Computed values

AlZnAsSe (R3m, #160) by MS2 (remark: doubtful: it includes the strain energy of another functional's geometry) -> E_f -0.63 eV atom⁻¹
Co5Ir (C2/m) by HSE06 -> magnetic moment 1.88 μB per atom
Al4Pd2Au (Cmmm, #65) by r2SCAN+SOC -> E_f -0.66 eV atom⁻¹
ZnB2O4 (C2/c, #15) by PBEsol+U -> bulk modulus B_0 162 GPa
Ta2MgS6 (Imm2, #44) by r²SCAN -> volume per atom 21.7 Å3/atom
PdPtCuTa (I-4m2, #119) by r2SCAN+SOC -> density of electronic states g(E) within roughly 0.2 eV on either side of the Fermi level 0.850 states/eV per atom, average Fermi velocity 2.426 10⁵ m/s
Be2CdS2Se (Imm2, #44), -1.6% [100] uniaxial strain by DD-r2SCANH -> calculated min. direct gap 2.989 eV
CdAg2I4 (I-42m, #121) by WC -> calculated energy gap 1.76 eV
ordered Si0.5Ge0.25Sn0.25 (R3m, #160) by PBEsol -> volume per atom 23.9 Å3/atom
MoV5 (P-3m1, #164), (0001)-plane biaxial strain: +2.4% by HISS (remark: doubtful: it relaxed to a cell whose proportions differ from the given one's by over 8%) -> wavenumber of the lowest-lying optical phonon at the Brillouin zone centre (negative if imaginary) 155.2 cm-1
Ag2PbS3 (Cmc21) by PBEsol -> E_f -0.09 eV atom⁻¹
AgPdTi4 (Cmmm, #65) by r²SCAN -> volume per atom 16.5 Å3/atom
HgZn2SbI3 (Pm, #6) by PBEsol -> wavenumber of the lowest-lying optical phonon at the Brillouin zone centre (negative if imaginary) 19.18 cm-1
monoclinic ZrO2 (P21/c), at 5 GPa by TM -> volume per atom 11.3 Å3/atom [experimental value: ZrO2 (P21/c) at ambient pressure: volume 11.74 Å³/atom (diffraction)]
SiS2 (Pnnm) by PBEsol (remark: without LO-TO splitting) -> maximum zone-center phonon frequency (no LO-TO splitting) 507 cm-1 [experimental value: SiS2 (bulk chain structure of edge-sharing tetrahedra, Ibam): highest zone-centre phonon 630 cm⁻¹ (Raman)]
NiMoSi (Imma, #74) by SOGGA -> E_f -0.62 eV atom⁻¹